Calculated properties

crystal  symmetry  system  functional  remark  result  lab value
CrTiNbN3  P-3m1, trigonal  -  LAK  -  net moment 0.38 μB per atom  -
cubic BaTiO3  Pm-3m  -  GW (G0W0@LDA)  -  computed band gap 3.12 eV  band gap 3.41 eV (thermal gap from high-temperature equilibrium conductivity (above 600 C), conductivity minimum vs PO2)
Sc2BiAlO6  R3, rhombohedral  -  PBE  -  lattice constant a 5.394 Å; lattice constant c 14.57 Å; density 5.724 g/cm³; mean distance to the nearest neighbour 2.021 Å  -
Zr2VRu3Si3  Amm2  +2% biaxial strain in the (001) plane  PBEsol  -  volume 15.2 Å³ per atom  -
BiRuO3  R3c, rhombohedral  -  r2SCAN  -  volume 12.1 Å³ per atom  -
Ag2InScO4  P-3m1, trigonal  -1% biaxial strain parallel to (0001)  PET-MAD-S 1.6 (machine-learned potential)  -  volume 14.0 Å³ per atom  -
MgZn6O7  Imm2, orthorhombic  -  PBE  -  lattice constant a 3.276 Å; lattice constant b 22.89 Å; lattice constant c 4.614 Å; density 5.073 g/cm³; mean distance to the nearest neighbour 1.998 Å; shortest distance from Mg to its first shell of neighbours 1.980 Å  -
MgZnGa4O8  F-43m, cubic  -  SevenNet-0+D3(BJ) (machine-learned potential)  without LO-TO splitting  top optical phonon 678 cm⁻¹  -
Sb2Te3  -  2D form  PBEsol  -  electron affinity 4.13 eV  -
Cu2GaAlO4  P-3m1  +1.2% biaxial strain in the (0001) plane  SevenNet-l3i5 (machine-learned potential)  -  energy relative to the unstrained cell 2.600 meV/atom; mean in-plane stress, positive in tension 3.162 GPa  -
Sr3P2As4I4  P3m1  -  PBE  -  computed band gap 0.00 eV  -
CuPt-ordered Ga0.5Al0.5As  -  -  GLLB-SC  -  hole mass (harmonic mean over directions) 0.161 m_e  -
MgZnF4  P-421m  -  SevenNet-0+D3(BJ) (machine-learned potential)  -  volume 11.5 Å³ per atom  -
Ca2Mg2OF6  Pmmn  +2% biaxial strain in the (001) plane  HSE06@PBE  -  computed band gap 6.33 eV  -
InAl2F9  P4/mmm, tetragonal  6 GPa  HSE06  -  computed smallest direct gap 8.242 eV  -
Ta2Mo2O11  R-3m, rhombohedral  +2.25% uniaxial strain parallel to [11-20]  HSE06@PBE  -  computed band gap 4.33 eV  -
Ba2BiNbO6  Fm-3m, cubic  -  PBE  -  energy of formation -2.44 eV per atom  -
Ba2OsAlO6  Fm-3m, cubic  -  PBEsol  not the ground state  elastic constant C44 121.9 GPa; largest spin moment on one atom 1.101 μB; Poisson's ratio (Hill average) 0.262; longitudinal speed of sound in a polycrystal 6.156 km/s; transverse speed of sound in a polycrystal 3.496 km/s; elastic Debye temperature 503.2 K  -
Lu2FeCoC2  Pmmm, orthorhombic  -  r2SCAN  -  net moment 0.38 μB per atom  -
Bi2Se3  Pnma, orthorhombic  +2% equibiaxial strain in (100), other strain components zero  PBE+D3(BJ)  doubtful  hole mass (harmonic mean over directions) 0.378 m_e  unstrained Bi2Se3 (R-3m): hole mass 0.12 m_e
LaPd2P2  I4/mmm, tetragonal  -  PBE  -  volume 17.8 Å³ per atom  -
Hf3SSe5  R3, rhombohedral  -  r2SCAN+D3(BJ)  -  lattice constant a 6.447 Å; lattice constant c 18.49 Å; density 7.204 g/cm³; mean distance to the nearest neighbour 2.603 Å; shortest distance from S to its first shell of neighbours 2.533 Å; longest distance from S to its first shell of neighbours 2.533 Å  -
CsBa2PI2  P-6m2, hexagonal  [0001]–[11-20] shear strain: +3.38%  LDA  -  mean distance to the nearest neighbour 3.354 Å; shortest distance from P to its first shell of neighbours 3.137 Å; longest distance from P to its first shell of neighbours 3.188 Å  -
KLaHf2O6  Amm2  -  PBE  -  energy of formation -3.31 eV per atom  -
In5GaSb6  C2/m  at 2 GPa  r2SCAN  -  volume 26.6 Å³ per atom  -
AlB5N6  P3m1  -2% uniaxial strain along [1-100]  HSE06@PBE  -  computed band gap 4.43 eV  -
AlB7N8  Imm2, orthorhombic  -  GFN1-xTB (tight binding)  doubtful: it relaxed to a cell whose proportions differ from the given one's by over 8%  volume 10.7 Å³ per atom  -
KScSn2O6  Pmm2, orthorhombic  -  PET-OMat-S (machine-learned potential)  -  volume 14.0 Å³ per atom  -
Pb2MoO5  C2/m  -2% uniaxial strain along [010]  PBE  -  computed band gap 2.93 eV  unstrained Pb2MoO5 (C2/m): band gap 4.25 eV (single crystal, optical absorption edge)
CdHg5Te6  P31m, trigonal  [1-100]–[0001] shear strain: +1.5%  PBEsol  -  energy relative to the unstrained cell 0.262 meV/atom; shear stress 0.164 GPa  -
KLaTi2O6  P4/mmm, tetragonal  -  PBEsol  doubtful  hole mass (harmonic mean over directions) 1.408 m_e  -
Ge2Si  I-4m2, tetragonal  -2% biaxial strain parallel to (110)  PET-MAD-S 1.6 (machine-learned potential)  without LO-TO splitting  top optical phonon 410 cm⁻¹  -